Simulation summary

In experiments on unstrained PtSn2 (Fm-3m), the volume is 22.25 Å³/atom (diffraction). Calculations on fluorite-type PtSn2 (ε_biax = +0.75% in the (111) plane) with optB88-vdW yield a volume of 23.6 Å³ per atom.
Calculations on rhombohedral gold germanide Au5Ge [R32] with r2SCAN yield a volume of 17.6 Å³ per atom.